Calculated properties

CuBC₄N₄ (copper(I) tetracyanoborate) (P4̄3m, no. 215), ε_biax = -1.6% in the (001) plane; hybrid DFT (HSE06); computed band-gap energy: 4.80 eV
TiVInC (P-3m1); DFT (r2SCAN); phonon-limited basal-plane resistivity at room temperature: 37.14 μΩ-cm; phonon-induced electrical resistivity in the c direction at room temperature: 110.0 μΩ-cm; λep: 0.685; electron mean free path (EMFP) at room temperature: 7.526 nm
Fe₄Pt₅ (I4/mmm, no. 139); DFT (r2SCAN) (remark: without LO-TO splitting); highest-frequency Γ mode without LO–TO splitting: 219 cm⁻¹
Cd₃Zn₂Se₃STe (Cm, no. 8); hybrid DFT (HSE06); formation energy per atom: -0.75 eV atom⁻¹
Cs3H2I (P-3m1); DFT (r2SCAN); static dielectric constant κ: 7.5
TiRuNiAl (F4̄3m, no. 216); hybrid DFT (HSE06); computed band-gap energy: 0.00 eV
CdHg₂ZnTe₃S (Cm, no. 8); rMS-RPBEl (remark: doubtful: it includes the strain energy of another functional's geometry); excess enthalpy over a mechanical mixture of Cm CdHg₂ZnTe₄ and Cm CdHg₂ZnS₄: 27.19 meV per atom
TiAgCl6 (P-1); DFT-PBEsol; max. atomic spin moment ms: 0.289 μ_B
Pt₄AgTiCu₄ (Pmmm, no. 47), ε_biax = -3% in the (100) plane; hybrid DFT (HSE06); computed band-gap energy: 0.00 eV
RbTlPb₂Cl₆ (R3, no. 146), fixed KTlPb₂Cl₆ cell; hybrid DFT (HSE06) (remark: without LO-TO splitting); highest-frequency Γ mode without LO–TO splitting: 239 cm⁻¹
CuPO2 (I-42d); MS0; V/N: 11.5 Å3/atom
AlInNb₂O₈ (P2, no. 3); HSE06+BSE; binding energy Eb of the lowest-energy direct exciton: 0.751 eV; excitation energy of the lowest-lying bright excitonic state: 4.355 eV; refractive index at 589 nm including excitonic effects: 2.297
TiRuSi₂ (Pmn2₁, no. 31); DFT (r2SCAN); V/N: 13.8 Å3/atom
CsScSe₂ (R3̄m, no. 166); evGW0@r2SCAN; computed band-gap energy: 3.00 eV
ordered PdGe₀.₅Si₀.₅ (Fm3̄m, no. 225); MACE-MPA-0 (machine-learned potential); lowest zone-center optical phonon frequency (negative if imaginary): 71.96 cm⁻¹
LaBi₂O₄Br (P4/mmm, no. 123), +1.6% [100] uniaxial strain, lateral dimensions fixed; hybrid DFT (HSE06); computed lowest direct bandgap: 2.820 eV
Fe₂C (diiron carbide) (I4/mcm, no. 140), fixed Fe₂B cell; SevenNet-l3i5 (machine-learned potential); lowest zone-center optical phonon frequency (negative if imaginary): -503.4 cm⁻¹
MgCdO2 (R3m), at 4 GPa; r2SCAN-L; V/N: 13.6 Å3/atom
NaBaAs (P6₃/mmc, no. 194); DFT-PBEsol; formation energy per atom: -0.78 eV atom⁻¹
MgCd₄S₂Se₃ (R3m, no. 160); PET-OMat-S (machine-learned potential); formation energy per atom: -0.76 eV atom⁻¹
TaNiCuAl (F4̄3m, no. 216); mBEEF; formation energy per atom: -0.32 eV atom⁻¹
NbZrAg (I4mm, no. 107); PET-OMat-S (machine-learned potential) (remark: without LO-TO splitting); highest-frequency Γ mode without LO–TO splitting: 189 cm⁻¹
CaIn₄Zn₂ (I4/mmm, no. 139); DFT (r2SCAN); computed band-gap energy: 0.00 eV
Ta₄Mo (R3̄m, no. 166), +1.5% uniaxial deformation along [112̄0]; DFT (r2SCAN) (remark: without LO-TO splitting); highest-frequency Γ mode without LO–TO splitting: 210 cm⁻¹
Ti₄AsPS₄ (P2/m, no. 10); HISS; computed band-gap energy: 0.00 eV
Cd₅Cu (P4/mmm, no. 123); PET-MAD-S 1.6 (machine-learned potential); C11: 71.62 GPa; C12: 65.12 GPa; C13: 54.13 GPa; C33: 65.52 GPa; C44: -0.07 GPa
Ba₂Sr₂Ti₂Te₇Se (P1, no. 1), at 2 gigapascals; DFT (LDA); computed band-gap energy: 0.75 eV
ε1-Cu3Ge (Pmmn), +0.75% biaxial strain in the (001) plane; DFT-PBEsol (remark: without LO-TO splitting); highest-frequency Γ mode without LO–TO splitting: 237 cm⁻¹
HfTi2Zn (P4/mmm); DFT-PBEsol; formation energy per atom: -0.09 eV atom⁻¹
TiRu₂Ge (Fm3̄m, no. 225); DFT-PBEsol; Poisson's ratio from the Hill-averaged bulk and shear moduli: 0.285; longitudinal sound speed in the polycrystalline material: 6.547 km s⁻¹; aggregate shear-wave velocity VS: 3.592 km s⁻¹; Debye temperature from elastic wave velocities: 499.6 K [lab value: Debye temperature 487 K (polycrystal, calorimetric, low-temperature heat capacity)]
BaInGeH (P3m1, no. 156); SevenNet-0 (machine-learned potential); Hill-averaged shear modulus GH: 11.62 GPa; Hill Young's modulus EH: 30.69 GPa; C11: 47.92 GPa; C12: 23.33 GPa; C13: 20.24 GPa; C33: 36.53 GPa
Ca4NPTe (Cmcm); HISS; computed band-gap energy: 1.93 eV